Simulation summary

When rhombohedral Cd7 Se5 Te2 (R3m, rhombohedral) is calculated with HSE06, the computed VBM–CBM gap is 1.0 eV.
When tetragonal Ca1 N1 P1 Pb2 (P4/mmm, tetragonal) is calculated with HSE06 (remark: doubtful: it includes the strain energy of another functional's geometry), the formation energy per atom is 0.1 eV per atom.
When trigonal Ba1 F6 Na1 V1 (P312, trigonal) (-1% biaxial strain in the (0001) plane) is calculated with HSE06, the highest spin moment of any atom is 1.869 Bohr magnetons, the strain-induced change in total energy is 0.888 meV per atom and the direction-averaged in-plane stress σip (positive for tension) is -0.672 GPa.
When tetragonal F2 Ga1 H4 Lu1 (I4/mmm, tetragonal) is calculated with HSE06, the computed minimum direct band gap is 4.460 eV.
Experimentally, unstrained UCoGa5 (P4/mmm) has a volume of 17.24 Å³/atom (diffraction). When UCoGa5 (P4/mmm) (+1.5% biaxial strain in the (001) plane) is calculated with HSE06, the volume is 17 Å³/atom.
We ran TASK on HP2-silicon disulfide and found that its average electron effective mass is 0.80 m_e.
We ran HSE12s on hexagonal Fe6 Ge4 Hf1 Si2 (P6/mmm, hexagonal) and found that its computed VBM–CBM gap is 0.0 eV.
When TiWAl6 (C2/m) is calculated with MACE-MPA-0 (machine-learned potential), the bulk elastic modulus is 148 GPa.
When rhombohedral In3 S6 Sc1 (R32, rhombohedral) (R32 order with 50% unlike pairs) is calculated with TM (remark: doubtful: it includes the strain energy of another functional's geometry), the configurational energy (R3 ordering taken as zero) is 2.391 meV per atom.
We ran PBEsol on monoclinic In2 O4 Yb1 (C2/m, monoclinic) (+4.5% shear strain between [0001] and [1-100]) and found that its average electron effective mass is 0.20 m_e.
When triclinic Nb1 O6 Pb1 Ta1 (P-1, triclinic) (P-1 order with 67% unlike pairs) is calculated with sX-LDA (remark: doubtful: it includes the strain energy of another functional's geometry), the configurational energy (Cm ordering taken as zero) is -0.227 meV per atom.
We ran SCAN+rVV10 on monoclinic As1 Bi2 In8 P3 (Pm, monoclinic) (remark: doubtful: it includes the strain energy of another functional's geometry) and found that its formation energy per atom is -0.1 eV per atom.
We ran LDA on rhombohedral Al3 V1 Zr2 (R-3m, rhombohedral) (spins alternating (10-11) planes) and found that its total magnetic moment per atom is 0.0 μB/atom.
When triclinic C13H17F2N5O2Pt (P-1, triclinic) is calculated with LDA (remark: doubtful: it includes the strain energy of another functional's geometry), the formation energy per atom is -0.4 eV per atom.
When Hf4CN3 (Cmmm) is calculated with MS0, the near-Fermi-level density of states (DOS, window half-width ≈ 0.2 eV) is 0.254 states/eV per atom.
When orthorhombic I1 P1 Pb1 Sr1 (Pmm2, orthorhombic) (on the lattice of SrPbPBr) is calculated with HISS, the computed VBM–CBM gap is 0.7 eV.